According to LDA, Sb2SnTe4 in No. 166 has a ΔEf of -0.2 eV/atom. As measured, it has a formation enthalpy of -143.6 kJ/mol (powder, 298 K, EMF of concentration cells). According to PBE, HfO8Zr3 in No. 25 (remark: doubtful) has a reciprocal of the direction-averaged inverse hole effective mass of 1.594 m_0. At the optB88-vdW level, WN2 in P-6m2 (+2% uniaxial strain along [1-100], other dimensions held) shows a calculated direct gap Eg,dir of 1.366 eV. According to PBEsol, CdHgSSe in No. 160 (-3% (0001) biaxial strain) has an out-of-plane strain ε⊥ for the (0001) orientation of 2.809 %.